DFT (r2SCAN) gives Fe4Co8Ga3Si (space group R-3m) a volume per atom of 11.3 Å^3/atom.

r2SCAN+rVV10 gives TiTeSe (space group P21/m) a volume per atom of 25.2 Å^3/atom.

DFT (r2SCAN) predicts that ZrSnTe (space group P4/nmm) has a volume per atom of 24.6 Å^3/atom.

DFT (r2SCAN) gives Sr3AlAs3 (space group Cmce) a volume per atom of 28.8 Å^3/atom. In the lab, it shows a volume of 28.48 Å³/atom (200 K, diffraction).

DFT (r2SCAN) predicts that Ca23PtHf4O32 (space group Cmmm) has a volume per atom of 14.3 Å^3/atom.

DFT (r2SCAN) predicts that AcNbO4 (space group I4_1/a) has a volume per atom of 15.3 Å^3/atom.

r2SCAN+U gives CrTiO3(OH) (space group Pmc2_1) a volume per atom of 9.7 Å^3/atom.

r2SCAN+rVV10 predicts that Ba3IrIn (space group P2_1/c) has a volume per atom of 37.6 Å^3/atom.

DFT (r2SCAN) gives Pb2La2O7 (space group Fd-3m) a volume per atom of 15.2 Å^3/atom.

r2SCAN+rVV10 predicts that barium triselenide (space group P-42_1m) has a volume per atom of 28.2 Å^3/atom. Measurements on it find a volume of 28.15 Å³/atom (diffraction).

DFT (r2SCAN) predicts that Mg2Co3O8 (space group C2/m) has a volume per atom of 9.6 Å^3/atom.

DFT (r2SCAN) predicts that TbRhAs (space group Pnma) has a volume per atom of 18.5 Å^3/atom.

DFT (r2SCAN) predicts that NaY(SeO4)2 (space group I-4) has a volume per atom of 12.0 Å^3/atom.

r2SCAN+rVV10 gives CeZnSbO (space group P4/nmm) a volume per atom of 20.6 Å^3/atom.

r2SCAN+rVV10 gives Hf4In5Al (space group P4/m) a volume per atom of 20.7 Å^3/atom.

r2SCAN+rVV10 predicts that Er4ZnIn3 (space group P4/mmm) has a volume per atom of 24.0 Å^3/atom.